First-principles data

When Cu$_{5}$FeO$_{4}$ in C2 is calculated with HSE06, the V/N is 13.8 Å^3/atom.

When Cr$_{2}$WO$_{4}$Cl$_{4}$ in I4$_{1}$/amd is calculated with r2SCAN+U, the formation energy from the elements is -1.80 eV atom⁻¹.

When CuGe$_{2}$Sb$_{2}$ in P3m1 is calculated with r2SCAN+rVV10, the formation energy from the elements is 0.25 eV atom⁻¹.

We ran r2SCAN on FeRu2B in P-6m2 and found that its density is 9.53 g/cm^3, its E$_{compound}$ − E$_{competing}$ phases is 183 meV atom⁻¹, its cohesive energy E$_{c}$ is 5.86 eV atom⁻¹ and its DOS at the Fermi level is 0.56 per eV per atom.

When the (111) surface of NaBaOsReO6 in F-43m is calculated with r2SCAN, the E$_{surf}$ is 1.23 J/m².

When MnAlO$_{3}$(OH) in Pm is calculated with r2SCAN+rVV10, the highest magnetic moment on any atom is 2.44 μ_B, the spontaneous magnetization is 0.00 T and the magnetic energy difference ΔE = E$_{other}$ − E$_{FM}$ (lowest-energy other order) is -13 meV per magnetic atom.

When IrSiO$_{4}$ in P1 is calculated with r2SCAN, the magnetic moment per atom is 0.00 Bohr magnetons per atom.

When FeAl$_{3}$ in P6$_{3}$/mmc is calculated with the learned potential PET-OMATPES, at its own relaxed structure and not DFT's, the equilibrium volume predicted by a machine-learned interatomic potential is 13.85 Å^3/atom, the MLIP formation energy (MLIP-relaxed structures) is -0.206 eV atom⁻¹ and the formation energy with respect to competing phases, with relaxations and energies from the same ML interatomic potential is 24 meV atom⁻¹. As measured, FeAl3 (C2/m) has a formation enthalpy of -105 kJ/mol (298 K).

We ran r2SCAN+rVV10 on Cr2SnTe5 in P3 and found that its density is 6.30 g/cm^3, its E$_{compound}$ − E$_{competing}$ phases is 24 meV atom⁻¹, its cohesive energy E$_{c}$ is 3.27 eV atom⁻¹ and its DOS at the Fermi level is 0.37 per eV per atom.

When Y2SbO5 in P1 is calculated with r2SCAN+rVV10, the magnetic moment per atom is 0.00 Bohr magnetons per atom.

When Mg$_{3}$IrO$_{5}$ in Pmn2$_{1}$ is calculated with r2SCAN, the magnetic moment per atom is 0.00 Bohr magnetons per atom.

When Cu2FeAlO5 in P-1 is calculated with r2SCAN+U, the magnetic moment per atom is 0.00 Bohr magnetons per atom.

We ran r2SCAN+U on VO$_{2}$(M2) in C2/m and found that its calculated energy gap is 0.45 eV. Experiment gives it a band gap of 0.6 eV (give or take 0.1, in a phase that strain holds, at an unstated temperature, by infrared spectroscopy and ellipsometry, on a twinned crystal).

When NaSrNb$_{3}$Te$_{3}$O$_{18}$ in P-3m1 is calculated with PBEsol, the V/N is 13.5 Å^3/atom.

When Co3Sn3As4 in Im-3m is calculated with r2SCAN+rVV10, the magnetic moment per atom is 0.25 Bohr magnetons per atom.

When CuNiFeKrS4 in P21/c is calculated with r2SCAN+rVV10, the density is 3.81 g/cm^3, the E$_{compound}$ − E$_{competing}$ phases is 86 meV atom⁻¹, the cohesive energy E$_{c}$ is 3.65 eV atom⁻¹ and the DOS at the Fermi level is 0.27 per eV per atom.

When Ba$_{4}$TiTa$_{3}$O$_{12}$ in P4/mmm is calculated with r2SCAN, the highest magnetic moment on any atom is 0.65 μ_B, the spontaneous magnetization is 0.00 T, the absolute DOS spin polarization at E$_{F}$ is 0.00 % and the magnetic energy difference ΔE = E$_{other}$ − E$_{FM}$ (lowest-energy other order) is -52 meV per magnetic atom.

When Mn$_{4}$NiRhGaSi in Pmm2 is calculated with r2SCAN, the V/N is 12.8 Å^3/atom.

We ran r2SCAN+rVV10 on ZnMn$_{2}$SiS$_{5}$ in P2$_{1}$ and found that its formation energy from the elements is -0.93 eV atom⁻¹.

We ran PBEsol on Cr$_{2}$Ru$_{3}$Al(0001) in P-3m1 and found that its E$_{surf}$ is 2.87 J/m².

We ran r2SCAN on CrMn2Pd in P4/mmm and found that its magnetic moment per atom is 1.02 Bohr magnetons per atom.

We ran HSE06 on GaGe$_{2}$As in I-42d and found that its calculated energy gap is 0.63 eV.

We ran r2SCAN+rVV10 on CuCdSi$_{3}$As$_{5}$ in P1 and found that its V/N is 21.7 Å^3/atom.

When ordered LaSb$_{0.8}$P$_{0.2}$ in I4/mmm is calculated with r2SCAN+rVV10, the density is 5.41 g/cm^3, the E$_{compound}$ − E$_{competing}$ phases is 333 meV atom⁻¹, the cohesive energy E$_{c}$ is 4.83 eV atom⁻¹ and the DOS at the Fermi level is 0.02 per eV per atom.